Calculated properties

DFT-PBE run on A15 SnMo3 (space group Pm-3n) finished: cell volume per atom = 16.8 A^3/atom
DFT-r2SCAN run on Nb2P5 (space group C2/m) finished: ρ_calc = 5.03 g/cm3, decomposition energy (negative if stable) = 13 meV atom⁻¹, cohesion energy = 4.90 eV atom⁻¹, density of states at the Fermi energy = 0.12 per eV per atom
DFT-r2SCAN run on V3AcSm2O12 (space group I41/amd) (remark: 4f moments left out) finished: total magnetic moment per atom = 0.00 μB per atom
DFT-r2SCAN run on Hf3ZrO8 (space group Pm) finished: bulk elastic modulus = 248 GPa
r2SCAN+U run on AgTiF6 (space group Pmc21) finished: cell volume per atom = 15.8 A^3/atom [experiment: AgTiF6 (P-1): volume = 14.10 Å³/atom (diffraction)]
DFT-PBE run on Mn2Pd (space group I4/mmm) finished: calculated energy band gap = 0.00 eV
DFT-r2SCAN run on LiTi3Ga4 (space group P-4m2) finished: ρ_calc = 5.66 g/cm3, decomposition energy (negative if stable) = 155 meV atom⁻¹, cohesion energy = 3.71 eV atom⁻¹, density of states at the Fermi energy = 0.37 per eV per atom
r2SCAN+rVV10 run on ReLi2Br6 (space group P-31m) finished: maximum magnetic moment on an individual atom = 1.98 μ_B, saturation magnetisation μ_0M_s = 0.00 T, energy by which FM order is favored over the best competing order = -14 meV per magnetic atom
DFT-r2SCAN run on GdRuSiH (space group P4/nmm) finished: total magnetic moment per atom = 1.78 μB per atom
DFT-r2SCAN run on Zr2AgLiF11 (space group C2/m) finished: ρ_calc = 4.00 g/cm3, decomposition energy (negative if stable) = 42 meV atom⁻¹, cohesion energy = 5.05 eV atom⁻¹
DFT-r2SCAN run on TaAs (space group I41md) finished: cell volume per atom = 17.3 A^3/atom
r2SCAN+U run on FeMnO2 (space group Pmc21) finished: cell volume per atom = 12.8 A^3/atom
r2SCAN+rVV10 run on BaPdSe2S4 (space group P42/m) finished: cell volume per atom = 25.4 A^3/atom
r2SCAN+rVV10 run on Li2CN2 (space group Fdd2) finished: ρ_calc = 1.78 g/cm3, decomposition energy (negative if stable) = 44 meV atom⁻¹, cohesion energy = 4.84 eV atom⁻¹ [experiment: Li2CN2 (tetragonal, I4/mmm): density = 1.51 g/cm³]
r2SCAN+rVV10 run on AgCsC2 (space group P42/mmc) finished: ρ_calc = 3.81 g/cm3, decomposition energy (negative if stable) = 406 meV atom⁻¹, cohesion energy = 4.49 eV atom⁻¹
DFT-PBE run on TiLiS2 (space group Fd-3m) finished: shear modulus μ = 46 GPa, tensile modulus = 110 GPa